[DFT (r2SCAN)] Ra₃Pd₂Ag₃Tl (#189): E_f = -0.26 eV/atom
[rev-vdW-DF2] AlSn₂Cl₇ (#157): volume per atom = 29.8 Å³/atom
[DFT (r2SCAN)] BaHfV2O8 (P-3m1): magnetic moment = 0.00 μ_B/atom
[DFT (r2SCAN)] BaO4H2 (Pccn) (remark: without LO-TO splitting): highest-frequency Γ mode without LO–TO splitting = 2658 cm-1
[DFT (r2SCAN)] lithium phosphide (Li₃P) (#225): magnetic moment = 0.00 μ_B/atom
[hybrid DFT (HSE06)] Rb2TiO3 (I4mm): calculated bandgap = 2.92 eV
[r2SCAN+U] Cs₂NiVI₆ (#225): hole effective mass in the lightest direction = 2.72 m₀, largest principal effective mass of holes = 2.72 m₀, hole DOS mass = 8.97 m₀, energy separation between the highest and second-highest valence bands at the VBM k-point = 0.00 eV, smallest separation ΔE_min to the next band for near-edge hole states = 0.00 eV, energy separation between the VBM and the opposite-spin valence band edge = 0.01 eV
[r2SCAN with spin-orbit coupling] TiGeTe (#129): Eg (r2SCAN+SOC) = 0.00 eV
[DFT (r2SCAN)] Mg₂Zn₂Mo₅N₉ (#156): volume per atom = 9.8 Å³/atom
[hybrid DFT (HSE06)] PdGeS₃ (#51): volume per atom = 27.8 Å³/atom
[DFT (PBE)] KHg₄In₆ (#123): theoretical density = 7.63 g/cm^3, ΔE vs. competing phases = 52 meV/atom, atomization energy per atom = 1.45 eV/atom, Fermi-level density of states = 0.36 per eV per atom
[r2SCAN+rVV10] SrNb6O (P4/nmm): charge-current spin polarization Pj (majority spin positive) = 0.0 %, √⟨v_F²⟩ = 3.52 10⁵ m/s, lowest plasma frequency ωp along any direction = 1.63 eV, product of bulk resistivity and electron mean free path = 9.5 10⁻¹⁶ Ω m², best-axis ρλ product = 6.7 10⁻¹⁶ Ω m², highest ρλ among the transport axes = 63.8 10⁻¹⁶ Ω m²
[DFT (r2SCAN)] Li₂ZrTeO₆ (#146): static εr = 19.8
[DFT (r2SCAN)] Yb₃Ag₃Ge₂As (#189): theoretical density = 9.46 g/cm^3, atomization energy per atom = 3.48 eV/atom, Fermi-level density of states = 1.695 per eV per atom
[r2SCAN+rVV10] NbSe₂I₂ (#2): magnetic moment = 0.00 μ_B/atom
[DFT (r2SCAN)] lithium hexafluorotantalate (LiTaF₆) (#148): theoretical density = 4.69 g/cm^3, ΔE vs. competing phases = -75 meV/atom, atomization energy per atom = 5.34 eV/atom
[phonons alone in r2SCAN, at 300 K] Pd₅HgAs (#123): electron mean free path λ at 300 K (r2SCAN) = 16.0 nm
[r2SCAN+rVV10] SrLaI₄ (#15): volume per atom = 39.0 Å³/atom; vs measured: volume 38.87 Å³/atom (diffraction)
[DFT (r2SCAN)] K₄Ba₅W₇O₂₈ (#81): static εr = 7.8
[DFT (r2SCAN)] palladium monotelluride (PdTe) (#225): theoretical density = 9.00 g/cm^3, atomization energy per atom = 3.47 eV/atom, Fermi-level density of states = 0.561 per eV per atom; vs measured: PdTe (P63/mmc): cohesive energy 626 kJ/mol, or 3.24 eV per atom (heats of formation); PdTe (kotulskite, nickeline type, P63/mmc): density 9.18 g/cm³
[DFT (PBEsol)] MgHfH4 (R-3m): calculated bandgap = 0.00 eV
[PBEsol, from the optical spectrum] BaPdAl (P4/nmm), wavelength: 633, thickness: 10: Drude plasma energy ħω_p = 4.26 eV
[r2SCAN+rVV10 with independent particles and HSE06's gap] InGaS₃ (#36): ε∞ (IPA) = 6.08, Abbe's number = 12.8, polarization-dependent absorption edge shift = 0.24 eV, photovoltaic efficiency limit for an absorber thickness of 500 nm = 4.4 %, optical absorption coefficient α at 589 nm = 0.00 per μm
[isotropic Eliashberg theory in PBEsol] fcc ruthenium monohydride: superconducting transition temperature from isotropic Eliashberg theory = 2.2 K